Computed values

We ran r2SCAN on rhombohedral AlRhO3 (aluminum rhodium oxide) in No. 160 and found that its volume is 9.8 Å³ per atom.
When monoclinic NiF3 (nickel trifluoride) in No. 15 is calculated with r2SCAN+U, the volume is 10.7 Å³ per atom.
We ran r2SCAN on orthorhombic Ag2GeTeSe2 in No. 36 and found that its volume is 27.6 Å³ per atom.
We ran r2SCAN on tetragonal HfTi3Ir4GeSb3 in No. 115 and found that its volume is 19.2 Å³ per atom.
We ran r2SCAN+rVV10 on rhombohedral Mo16S31 (molybdenum sulfide) in No. 160 and found that its volume is 18.2 Å³ per atom.
When trigonal Al2WSiON4 in No. 156 is calculated with r2SCAN+rVV10, the volume is 10.4 Å³ per atom.
We ran PBEsol on tetragonal Hf-Pd-Ag compound HfPd2Ag3 in No. 123 and found that its volume is 16.4 Å³ per atom.
When Al8Si in I4/mmm is calculated with r2SCAN, the volume is 15.6 Å³ per atom.
When CuBe2CrO4 in P-3m1 is calculated with r2SCAN+U, the volume is 8.7 Å³ per atom.
We ran r2SCAN on orthorhombic CsBeB3O6 in No. 33 and found that its volume is 12.7 Å³ per atom.
We ran r2SCAN+rVV10 on Na2NiTe2 in Immm (no spin) and found that its volume is 25.5 Å³ per atom.
We ran r2SCAN on orthorhombic ordered Cs2Mg0.5Zn2.5Te4 in No. 23 and found that its volume is 35.8 Å³ per atom.
We ran r2SCAN on hexagonal WSi2N4 in No. 194 and found that its volume is 10.5 Å³ per atom.
We ran r2SCAN+U on tetragonal Sr2TiVO6 (strontium titanium vanadium oxide) in No. 139 and found that its volume is 11.7 Å³ per atom.
When monoclinic BeCo2N2 (beryllium cobalt nitride) in No. 6 is calculated with r2SCAN, the volume is 8.9 Å³ per atom.
When trigonal La4Ti2W7O27 (lanthanum titanium tungsten oxide) in No. 147 is calculated with r2SCAN, the volume is 13.1 Å³ per atom.
We ran r2SCAN+rVV10 on AgGaSi2P4 in Pc and found that its volume is 19.4 Å³ per atom.
When Cs(OF2)(PF6) in P21/c is calculated with r2SCAN+rVV10, the volume is 15.5 Å³ per atom.
When AlB2-type thorium disilicide is calculated with r2SCAN, the volume is 20.4 Å³ per atom. As measured, it has a volume of 20.38 Å³/atom (diffraction).
When rhombohedral Th-Zn compound Th2Zn17 in No. 166 is calculated with r2SCAN, the volume is 15.9 Å³ per atom. In the lab, it shows a volume of 16.35 Å³/atom (diffraction).
When Sc3SiO in Pm-3m is calculated with r2SCAN, the volume is 15.9 Å³ per atom.
When hexagonal BiTaSe2 (bismuth tantalum selenide) in No. 187 is calculated with r2SCAN+rVV10, the volume is 23.9 Å³ per atom.
When orthorhombic K3Cu5Se5 (potassium copper selenide) in No. 63 is calculated with r2SCAN+rVV10, the volume is 26.9 Å³ per atom.
When tetragonal Ti4N5 (titanium nitride) in No. 87 is calculated with r2SCAN, the volume is 10.2 Å³ per atom.